Cd₂ZnTe₃ (Imm2), -1% biaxial strain in the (010) plane by PW91 → hole mass (harmonic mean over directions) 0.172 m_e
TiPtS₄ (P2/m) by r2SCAN+D3(BJ) (remark: doubtful) → mean electron effective mass 1.44 m_e
Sr₂TiNbS₆ (P4/mmm) by PW91 → volume 22.5 Å³/atom
tetragonal NaNbO₃ (P4/mbm), +2% biaxial strain in the (110) plane by CHGNet 0.3.0 (machine-learned potential) → energy relative to the unstrained cell 11.34 meV/atom, mean in-plane stress, positive in tension 7.151 GPa
CsCl-type RbCl, +2.4% uniaxial strain along [110] by RPBE → energy relative to the unstrained cell 0.610 meV/atom, uniaxial stress, positive in tension 0.184 GPa
KScHf₂O₆ (Amm2), at 5 GPa by DFT (r2SCAN) → lattice constant a 8.079 Å, lattice constant b 5.608 Å, lattice constant c 5.831 Å, density 6.750 g/cm³, mean distance to the nearest neighbour 2.074 Å, shortest distance from O to its first shell of neighbours 1.976 Å
SrCaPb₂O₆ (Imm2) by DFT (PBE) → volume 15.5 Å³/atom
Co₅Pd₃ (Pm), +0.5% biaxial strain in the (100) plane by DFT (PBEsol) → density of states within about 0.2 eV of the Fermi level 0.891 states/eV per atom, spin polarisation near the Fermi level -63.47 %, largest spin moment on one atom 1.826 μB, energy relative to the unstrained cell 0.729 meV/atom, mean in-plane stress, positive in tension 1.860 GPa
wurtzite GaAs (P63mc) by DFT (PBEsol) (remark: without LO-TO splitting) → highest zone-center phonon frequency 264 cm-1; vs expt.: GaAs (P63mc): highest zone-centre phonon = 267 cm⁻¹ (nanostructure, Raman scattering at room temperature)
Rh (Fd-3m) by DFT (r2SCAN) (remark: doubtful) → volume 14.9 Å³/atom; vs expt.: Rh (Fm-3m): volume = 13.75 Å³/atom (diffraction)
simple cubic Bi by DFT (PBE) → bulk modulus 46 GPa; vs expt.: Bi (R-3m): bulk modulus = 30 GPa
PtSTe (P2/m), Pm order with 67% unlike pairs by MACE-MPA-0 (machine-learned potential) (remark: doubtful: it includes the strain energy of another functional's geometry) → energy relative to the P21/m order 5.049 meV/atom
cubic perovskite PbSnO₃ by RPBE → mean electron effective mass 0.19 m_e
ordered Hf₀.₂₅Ti₀.₇₅O₂ (C222) by PBEsol+U (remark: doubtful) → hole mass (harmonic mean over directions) 2.546 m_e
Sc₂TaBiO₈ (I-4) by r2SCAN+rVV10 → hole mass (harmonic mean over directions) 1.924 m_e
Al₅PAs₂Sb₂ (R3m) by PET-OMat-S (machine-learned potential) (remark: without LO-TO splitting) → highest zone-center phonon frequency 419 cm-1